Simulation summary

We ran PET-MAD-S 1.6+D3(BJ) (machine-learned potential) on fluorite-type strontium fluoride and found that its cell volume per atom is 16.1 Å^3/atom. Experiment gives SrF2 (Fm-3m) a volume of 15.54 Å³/atom (diffraction).
We ran PBE+D3(BJ) on ZrSnSe2S2 (space group P2/m, monoclinic) (2/2 superlattice) and found that its mean S–neighbor distance (3 nearest neighbors) is 2.594 Å and its mean Se–neighbor distance (3 nearest neighbors) is 2.704 Å.
We ran DFT-LDA on ZrTiN2 (space group P-6m2, hexagonal) (3/3 superlattice) and found that its D(E) averaged from about 0.4 eV below to about 0.4 eV above E_F is 0.343 states/eV per atom.
When Ge2SnSiO8 (space group P1, triclinic) (2/2 superlattice) is calculated with DFT (PBE), the cell volume per atom is 16.4 Å^3/atom.
When calcite-type gallium borate is calculated with DFT (PBE) (remark: doubtful: it includes the strain energy of another functional's geometry), the formation energy per atom is -2.09 eV atom⁻¹.
When a freestanding sheet of InGaSe2 (double layer, interlayer rotation 180°, Se at the Ga top site) is calculated with PBEsol+D3(BJ) (remark: doubtful), the ionization energy is 5.25 eV.
We ran MACE-MPA-0 (machine-learned potential) on lanthanum digermanide (space group P6/mmm, hexagonal) and found that its cell volume per atom is 24.4 Å^3/atom.
When InAlAsSb (space group Pmm2) is calculated with PET-OMAD-S (machine-learned potential), the cell volume per atom is 28.4 Å^3/atom.
We ran DFT (PBEsol) on Ga2PAs (space group Cm, monoclinic) and found that its electron effective mass is 0.16 m_e.
When EuIn2Si2 (space group P4mm, tetragonal) is calculated with DFT (PBE), the D(E) averaged from about 0.4 eV below to about 0.4 eV above E_F is 0.521 states/eV per atom, the degree of spin polarisation around E_F is 67.08 % and the maximum local spin moment is 6.711 μ_B.
When Mg3Zn3SSe5 (space group Cm, monoclinic) (1/1 superlattice) is calculated with DFT (PBEsol), the cell volume per atom is 23.6 Å^3/atom.
When Li2FeO2 (space group P-3m1) is calculated with DFT (PBEsol), the net magnetization is 0.80 μB/atom.